According to PBEsol, AuInTe2 in I-42m has a formation energy of -0.2 eV per atom. According to GFN1-xTB (tight binding), SnGe in P-6m2 (-3% uniaxial strain along [0001]) has an energy relative to the unstrained cell of 7.024 meV/atom and a uniaxial stress, positive in tension of -2.555 GPa. According to HSE06+D3, ClFILa in R3m ((0001) plane strained biaxially by +1.5%) has a volume of 29 Å³ per atom. According to PBEsol, Pb2Mg2S3Se in Pmm2 has a lowest optical phonon at the zone centre (negative if imaginary) of -54.10 cm⁻¹. At the LDA level, ordered In₀.₇₅Ga₀.₂₅P₀.₂₅As₀.₇₅ in Amm2 shows a formation energy of -0.2 eV per atom. At the SevenNet-0 (machine-learned potential) level, lead dioxide in Pnma shows a volume of 14 Å³ per atom. Experiment gives PbO2 (P42/mnm) a volume of 13.88 Å³/atom (diffraction). According to MACE-MPA-0 (machine-learned potential), AlNb₄W₃ in Pmmm has a lowest optical phonon at the zone centre (negative if imaginary) of 85.81 cm⁻¹. At the PET-OMat-S (machine-learned potential) level, In₃Pd₂ in P-3m1 ((0001) plane strained biaxially by -2.4%) shows a lowest optical phonon at the zone centre (negative if imaginary) of 83.08 cm⁻¹. According to HSE12s, Cu₂SnTe₃ in Imm2 has a volume of 29 Å³ per atom. According to LDA, AlCaCu₂ in R-3m has a calculated band gap of 0.0 eV. At the AM05 level, RhLi2Ga in P4/mmm shows a density of states within about 0.2 eV of the Fermi level of 0.374 states/eV per atom and a mean Fermi velocity of 5.695 10⁵ m/s. At the LDA level, tungsten dichloride dioxide in Pmc2₁ ((100) plane strained biaxially by -3%) shows a volume of 21 Å³ per atom. At the WC level, CoIrMnSn in Pmmm shows a net magnetic moment of 1.1 μB per atom. According to r²SCAN+D3(BJ)-ATM, La3NOS2 in C2/m (remark: doubtful: it includes the strain energy of another functional's geometry) has a formation energy of -2.7 eV per atom. At the HSE06 level, ordered Ge₀.₁₂₅Si₀.₈₇₅C in R3m shows a calculated smallest direct gap of 3.972 eV and a hole mass (harmonic mean over directions) of 0.588 m_e. At the PBEsol level, AsCdGeP in I2₁2₁2₁ shows a calculated band gap of 0.3 eV. According to PBEsol, Ca₂Cd₃O₆Sr in C2/m has a mean electronic relative permittivity of 4.974 and a long-wavelength refractive index (mean over directions) of 2.230. According to PET-OMat-S (machine-learned potential), AgCa₂NRh in P4/mmm has a formation energy of -0.6 eV per atom. According to HSE06, Mo2Ru3Al in Cmmm has a calculated band gap of 0.0 eV. According to HISS, BaCuSb₂Sr in Cmc2₁ has a calculated band gap of 0.0 eV. At the HSE06 level, BeCo₃Ta₂ in R-3m (constrained to the Ta₂BeNb₃ lattice) shows a net magnetic moment of 1.4 μB per atom. According to r2SCAN, Al₅CoY in P4/mmm has a density of states within about 0.2 eV of the Fermi level of 0.254 states/eV per atom. At the r²SCAN+D3(BJ) level, CuIrS₄Sn in Imma shows a formation energy of -0.6 eV per atom. At the r2SCAN level, zinc hexafluorotitanate in R-3 shows a lowest optical phonon at the zone centre (negative if imaginary) of 102.3 cm⁻¹. According to mTASK, HRhSe₂ in Pmn2₁ (constrained to the HRhS₂ lattice) has a calculated smallest direct gap of 0.644 eV. According to optB88-vdW, PtRuW₂ in I4/mmm has a formation energy of -0.2 eV per atom. According to r2SCAN, GaSSe in Pmna has a density of 4.098 g/cm³, a mean distance to the nearest neighbour of 2.313 Å, a lattice constant a of 6.190 Å, a lattice constant b of 4.918 Å, a lattice constant c of 9.623 Å and a mean distance from the Ga site to its 5 nearest neighbours of 2.475 Å. According to HISS, Fe3Si in Fm-3m (-2.4% uniaxial strain along [001]) (remark: doubtful; without LO-TO splitting) has a highest zone-center phonon frequency of 325 cm⁻¹. At the r2SCAN level, AgCsF₆Hf in P312 (shear strain of +4.5% between the [1-100] and [11-20] directions) shows a lowest optical phonon at the zone centre (negative if imaginary) of 20.33 cm⁻¹. At the PBEsol level, Pd₃Ti₂Zn₆Zr in Imm2 shows a lowest optical phonon at the zone centre (negative if imaginary) of 35.74 cm⁻¹. According to PBEsol+SOC, O₅Pr₂S₂Zr₂ in I4/mmm has a density of states within about 0.4 eV of the Fermi level of 1.034 states/eV per atom, a largest spin moment on one atom of 1.853 μB and a largest orbital moment on one atom, in size of 1.650 μB. According to r2SCAN, Ga₂Ge₃InLa₃Y₃ in C2 has a density of states within about 0.4 eV of the Fermi level of 0.674 states/eV per atom.